## Mg₄HgS₅ [I4̄, no. 82]
r²SCAN results
cell volume per atom: 23 Å³/atom

## HgFeCd₂Te₄ [Pmm2, no. 25], +0.75% uniaxial strain parallel to [010]
r²SCAN results
cell volume per atom: 34 Å³/atom

## PtCr₃ [Pm3̄m, no. 221]
SevenNet-l3i5 (machine-learned potential) results
cell volume per atom: 13 Å³/atom
experiment: PtCr3 (Pm-3n): volume = 13.08 Å³/atom (diffraction)

## ZnAlMn₂ [P4/mmm, no. 123]
PBEsol results
magnetization M: 1.3 μB per atom

## FeB-type titanium monoboride, +4.5% uniaxial strain parallel to [100]
SevenNet-l3i5 (machine-learned potential) results
cell volume per atom: 11 Å³/atom
experiment: unstrained TiB (Pnma): volume = 10.67 Å³/atom (diffraction)

## lead dioxide [Pnma, no. 62], (010) plane strained biaxially by +1.5%, remaining dimensions unchanged
PBEsol results
energy relative to the unstrained structure: 3.461 meV per atom
mean biaxial stress (tension positive): 3.128 GPa

## C₁₀H₈Br₂Cl₂Sb₂Pt [P1̄, no. 2]
HSE06+D3(BJ) results
cell volume per atom: 14 Å³/atom

## NbW4PtAl2 [Pm]
r²SCAN results
near-Fermi-level density of states (DOS, window half-width ≈ 0.2 eV): 0.522 states/eV per atom

## ZnO2 [Pa-3]
BLYP results
power reflection coefficient at 589 nm: 13.06 %
n at 589 nm: 2.132
k at 589 nm: 0.000
n at 193 nm: 2.133
k at 193 nm: 0.570

## Bi₂S₂ICl [P3m1, no. 156]
DD-RSH-CAM results
calculated minimum vertical band gap: 2.092 eV

## GaHgSbSe [R3m, no. 160]
HSE06 results
calculated band-gap energy: 0.2 eV

## HgCd₅S₃Te₃ [Cm, no. 8]
LAK results
hole effective mass (harmonic mean over directions): 0.280 m_0

## CuNa₂SbS₄ [Amm2, no. 38], -3% equibiaxial strain in (001)
HSE06 results
remark: doubtful
near-Fermi-level density of states (DOS, window half-width ≈ 0.2 eV): 0.367 states/eV per atom

## Ta8Ru [I4/mmm]
PET-OMAD-S (machine-learned potential) results
enthalpy of formation: -0.1 eV/atom

## GaV₂C [P6₃/mmc, no. 194], +1% uniaxial strain parallel to [11̄00]
PBEsol results
near-Fermi-level density of states (DOS, window half-width ≈ 0.2 eV): 0.560 states/eV per atom
energy relative to the unstrained structure: 1.065 meV per atom
axial stress under uniaxial loading (tensile positive): 3.009 GPa

## nickel tungstate [P2/c, no. 13], +1% equibiaxial strain in (010)
PBEsol results
largest local magnetic moment (spin contribution): 1.511 μB
median optical transition energy: 3.666 eV
energy relative to the unstrained structure: 1.648 meV per atom
mean biaxial stress (tension positive): 2.794 GPa
experiment: NiWO4 (P2/c): ordered moment = 2.25 μB (for Ni, by neutron diffraction, on a single crystal)

## cubic NbSrO₃
optB86b-vdW results
near-Fermi-level density of states (DOS, window half-width ≈ 0.2 eV): 0.251 states/eV per atom

## TaTi [P4/nmm], -1.5% biaxial strain in the (100) plane
EAM (force field) results
energy relative to the unstrained structure: 3.022 meV per atom
mean biaxial stress (tension positive): -1.796 GPa

## Mg₃SrGe₈O₂₀ [Pm, no. 6]
MACE-MPA-0 (machine-learned potential) results
enthalpy of formation: -2.1 eV/atom

## Al₇N₂P₅ [I4̄m2, no. 119]
r²SCAN results
mass per unit volume: 2.598 g/cm^3
⟨dNN⟩: 2.193 angstrom
unit cell dimension a: 3.665 angstrom
cell length c: 35.37 angstrom
Al-site bond length averaged over the 4 nearest neighbours: 2.237 angstrom

## InAlCuAgSe₄ [I4̄, no. 82]
r²SCAN+D3(BJ) results
electron band mass: 0.08 m_0

## LuGaH4F2 [I4/mmm]
HSE06 results
electron band mass: 0.36 m_0

## Ge₂H₈N₂ [P2₁/c, no. 14], pressure: 2 GPa
HSE06+D3 results
calculated band-gap energy: 4.2 eV

## Y₂Co₂CSn₂ [C2/m, no. 12]
PET-OMat-S (machine-learned potential) results
Hill shear modulus: 36.91 GPa
E_Hill: 97.49 GPa
Poisson's ratio (Voigt–Reuss–Hill average): 0.321
longitudinal sound velocity vl (polycrystalline): 4.499 km/s
speed of sound (shear waves, polycrystal): 2.312 km/s
Debye characteristic temperature from elastic data: 290.3 K

## SnPb₂SrTe₄ [P4/mmm, no. 123], [110]–[001] shear strain: +2.25%
r²SCAN results
hole effective mass (harmonic mean over directions): 0.174 m_0
energy relative to the unstrained structure: 0.720 meV per atom
σ_shear: 0.295 GPa

## CuAl2-type iron digermanide, +0.75% uniaxial strain parallel to [001]
r²SCAN results
mean transverse normal strain: -0.107 %

## Ge₂Si₇C [Imm2, no. 44], [010]–[100] shear strain: +3%
r²SCAN results
remark: doubtful: the gap is so narrow that the bands may be crossed or inverted
calculated band-gap energy: 0.1 eV

## SnCoCuSe₄ [Imma, no. 74], +1% equibiaxial strain in (001)
r²SCAN results
cell volume per atom: 21 Å³/atom

## SnAl₂ZnN₄ [Pm, no. 6], -1% equibiaxial strain in (001)
HSE06@PBE results
calculated band-gap energy: 2.3 eV

## HgMg₃S₂Se₂ [R3m, no. 160], at the lattice parameters of Cd₃HgS₂Se₂
GW (G₀W₀@r²SCAN) results
calculated band-gap energy: 2.1 eV

## Al₄Au₃AgO₈ [R3̄m, no. 166]
HSE06 results
electron band mass: 0.66 m_0

## Ni₃Mo [P6₃/mmc, no. 194]
EAM (force field) results
lowest zone-center optical phonon frequency (negative if imaginary): -91.01 cm⁻¹